crystal, symmetry, case, functional, remark, E_form [eV atom⁻¹], measured
Ni5GeAs2, Immm, -, r²SCAN+rVV10, -, -0.25, -
InSbSe3, Cmc21, "sheet, 1 layer", rVV10, -, -0.29, -
ordered CdSi0.75Ge0.25PAs, P1, -, hybrid DFT (HSE06), -, -0.21, -
Ag8Sn, I4/mmm, -, DFT-PBEsol, -, -0.02, -
ordered RhZn2Ge0.5Si0.5, P-6m2, -, r²SCAN+SOC, doubtful: it includes the strain energy of another functional's geometry, -0.37, -
BeZnSn2As4, I-42m, -, PET-MAD-S 1.6 (machine-learned potential), -, -0.25, -
BaPt4Si4, I4/m, -, DFT-PBEsol, -, -0.87, -
TlHgInBr5Cl, P1, -, DFT-PBEsol, -, -0.85, -
Ba2TiO4, P21/c, -, DFT (r2SCAN), -, -3.29, formation enthalpy = -2243 kJ/mol
Zr10Ga6C, P-31m, -, DFT (LDA), doubtful: it includes the strain energy of another functional's geometry, -0.65, -
Ir4CoAl5, P4/mmm, -, DFT (LDA), doubtful: it includes the strain energy of another functional's geometry, -0.91, -
SrPtH4, Immm, -, PET-OMat-S+D3(BJ) (machine-learned potential), -, -0.56, -
CaIrB, C2/m, -, DFT-PBEsol, -, -0.50, -
V4TiNbGa4, P4/m, -, rSCAN, doubtful: it includes the strain energy of another functional's geometry, -0.26, -
Pt4Cu3Al3, P3m1, -, r²SCAN+SOC, doubtful: it includes the strain energy of another functional's geometry, -0.56, -
RuRh2Co, R-3m, -, MACE-MPA-0 (machine-learned potential), -, 0.09, -
Pt3Ni4Al7, P4/mmm, -, BLYP, doubtful: it includes the strain energy of another functional's geometry, -0.73, -
Mo2CoNi3Si6, Pm, -, SCAN+rVV10, doubtful: it includes the strain energy of another functional's geometry, -0.26, -
InAlTe3, P2_1/c, -, DFT-PBEsol, -, -0.30, -
hexagonal Mn3Ge, -, -, DFT (r2SCAN), -, -0.07, -
SrCaSCl2, P2/m, -, PET-OMat-S+D3(BJ) (machine-learned potential), -, -2.54, -
Sn2Te3S, Fmm2, -, HSE06+D3(BJ), -, -0.19, -
Zr2Sn, I4/mmm, -, DFT-PBEsol, -, -0.49, -
ordered GaP0.5Sb0.5, I-42d, -, DFT (LDA), doubtful: it includes the strain energy of another functional's geometry, -0.23, -